Simulation summary

We ran PBEsol on IrBi2 (C2/m) and found that its average volume per atom is 25.2 Å³/atom. We ran r2SCAN on Ba3Bi2O7 (I4/mmm) (+2% biaxial strain in the (001) plane) and found that its lattice constant a is 4.466 Å, its unit-cell parameter c is 21.90 Å, its density is 7.161 g/cm³, its nearest-neighbor distance averaged over all atoms is 2.334 Å, its shortest bond length from Ba to its first coordination sphere is 2.515 Å and its distance from Ba to its farthest first-shell neighbor is 3.158 Å. We ran PBEsol on Al6NP4As (P3m1) (at 6 gigapascals) and found that its optical transition energy (median) is 4.871 eV. We ran AM05 on KScBi2O6 (R3) (R3 site ordering, fraction of unlike pairs = 25%) (remark: doubtful: it includes the strain energy of another functional's geometry) and found that its total energy with respect to the R3 configuration with 100% unlike-atom pairs is -24.01 meV/atom. We ran HSE06 on TiSiC2 (R3m) and found that its DOS within ~0.2 eV of E_F is 0.161 states/eV per atom. We ran PET-MAD-S 1.6+D3(BJ) (machine-learned potential) on C16H4Br4N4 (P-1) and found that its average volume per atom is 13.6 Å³/atom. We ran r2SCAN on Cu2Cr2O7 (C2/m) (remark: doubtful: the gap is so narrow that the bands may be crossed or inverted) and found that its calculated E_g is 0.12 eV. We ran PET-OMat-S (machine-learned potential) on LaAuZnAs2 (P3m1) (remark: without LO-TO splitting) and found that its top zone-centre optical mode is 184 cm-1. We ran HSE06 on BeCAs2 (I-42d) and found that its calculated E_g is 0.19 eV. We ran PBEsol on Co4Ga3Ge (P4/mmm) and found that its average volume per atom is 11.6 Å³/atom. We ran vdW-DF-cx on NbHgI4 (C2/m) (remark: doubtful: it relaxed to a cell whose proportions differ from the given one's by over 8%) and found that its average volume per atom is 33.7 Å³/atom. We ran HSE06 on Na4ZnAs2 (R-3m) and found that its calculated minimum vertical band gap is 1.359 eV. When Hf3Si (Cmcm) is calculated with r2SCAN, the density is 12.25 g/cm³, the nearest-neighbor distance averaged over all atoms is 2.908 Å, the lattice constant a is 5.834 Å, the lattice constant b is 10.87 Å, the unit-cell parameter c is 4.821 Å and the avg. NN distance at the Si site (12 neighbors) is 2.992 Å. When SnGe2SeTe2 (Cm) (ε_[010] = +0.75%, uniaxial) is calculated with HSE06@PBE, the calculated E_g is 0.60 eV. We ran PBEsol on CaCo7O12 (Im-3) (remark: not the ground state) and found that its optical reflectance for 589 nm light is 47.34 %, its refractive index at a wavelength of 589 nm is 2.423, its optical constant k at λ = 589 nm is 2.586, its refractive index at a wavelength of 193 nm is 1.245 and its optical constant k at λ = 193 nm is 1.262. When TiHfCN (R3m) is calculated with PBEsol, the average volume per atom is 10.8 Å³/atom. When Pb2SeS3 (Pmc21) is calculated with LAK, the calculated E_g is 0.65 eV. We ran PBEsol on Ag2AlGaSe4 (I-4) (under biaxial strain of -1.6% in the (001) plane) and found that its average volume per atom is 24.0 Å³/atom. When InGa3P4 (P3m1) is calculated with LDA, the electron effective mass m* is 0.16 m₀. When MnF2 (P4/nbm) is calculated with HSE06+SOC, the calculated E_g is 5.18 eV. In the lab, MnF2 (rutile, P42/mnm) shows a band gap of 9.0 eV. When Sc8Ru2LiZn (I4/mmm) is calculated with PET-OMat-S (machine-learned potential), the bulk modulus B_0 is 68 GPa. We ran r2SCAN on CrCoPt2 (P4/mmm) (under biaxial strain of +1.5% in the (001) plane) and found that its magnetic moment per atom is 1.33 Bohr magnetons per atom. When SrRu2O6 (P-31m) is calculated with AM05, the calculated E_g is 0.00 eV. In experiments on it, the band gap is 0.4 eV (single crystal, 10 K, Ru L3 RIXS). We ran PET-OMat-S (machine-learned potential) on Pd3Au2Al (Cmmm) (under biaxial strain of -2% in the (001) plane) and found that its average volume per atom is 15.8 Å³/atom.